Calculated properties

* MgGa2O4 (space group R3m): DFT-HSE06 lattice parameter along the a axis 5.886 angstrom, lattice constant c 14.37 angstrom, crystallographic density Dx 5.262 g cm⁻³, mean nearest-neighbour (NN) spacing 1.932 angstrom [observed: MgGa2O4 (spinel, Fd-3m): density = 5.298 g/cm³ (X-ray density)]
* CePd2Al3In5 (space group Cm), -1.5% biaxial strain in the (100) plane: DFT-PBEsol lattice parameter along the a axis 12.27 angstrom, lattice parameter b 4.607 angstrom, lattice constant c 9.254 angstrom, crystallographic density Dx 7.485 g cm⁻³, mean nearest-neighbour (NN) spacing 2.672 angstrom, shortest center-to-vertex distance in the Al coordination polyhedron 2.489 angstrom
* ZrPt2S6 (space group C2/m), -0.5% uniaxial strain along [010]: HSE06+D3 lattice parameter along the a axis 13.39 angstrom, lattice parameter b 3.548 angstrom, lattice constant c 7.991 angstrom, crystallographic density Dx 6.131 g cm⁻³, mean nearest-neighbour (NN) spacing 2.397 angstrom, shortest center-to-vertex distance in the S coordination polyhedron 2.345 angstrom
* Ag7Ni2Sn2Sb (space group P-3m1), at 12 GPa: DFT-PBEsol lattice parameter along the a axis 4.444 angstrom, lattice constant c 10.98 angstrom, crystallographic density Dx 10.89 g cm⁻³, mean nearest-neighbour (NN) spacing 2.686 angstrom
* AsSI (space group P-1): rVV10 lattice parameter along the a axis 4.009 angstrom, lattice parameter b 6.737 angstrom, lattice constant c 7.125 angstrom, crystallographic density Dx 4.364 g cm⁻³, mean nearest-neighbour (NN) spacing 2.529 angstrom
* InNi3 (space group P63/mmc), uniaxially strained by -1.6% along [0001]: DFT-r2SCAN lattice parameter along the a axis 5.314 angstrom, lattice constant c 4.118 angstrom, crystallographic density Dx 9.593 g cm⁻³, mean nearest-neighbour (NN) spacing 2.516 angstrom, shortest center-to-vertex distance in the Ni coordination polyhedron 2.478 angstrom, longest Ni–neighbour distance in the first coordination sphere 2.836 angstrom [observed: unstrained InNi3 (P63/mmc): a = 5.332, c = 4.234 Å]
* MnV3Zn2O8 (space group R-3m), biaxially strained by -1.5% in the (0001) plane: DFT-PBEsol lattice parameter along the a axis 5.735 angstrom, lattice constant c 15.06 angstrom, crystallographic density Dx 5.418 g cm⁻³, mean nearest-neighbour (NN) spacing 1.959 angstrom, shortest center-to-vertex distance in the V coordination polyhedron 1.990 angstrom, longest V–neighbour distance in the first coordination sphere 1.998 angstrom
* Fe2AsI (space group R3m), at 3 gigapascals: rev-vdW-DF2 lattice parameter along the a axis 3.613 angstrom, lattice constant c 20.05 angstrom, crystallographic density Dx 6.894 g cm⁻³, mean nearest-neighbour (NN) spacing 2.375 angstrom, shortest center-to-vertex distance in the As coordination polyhedron 2.309 angstrom, longest As–neighbour distance in the first coordination sphere 2.408 angstrom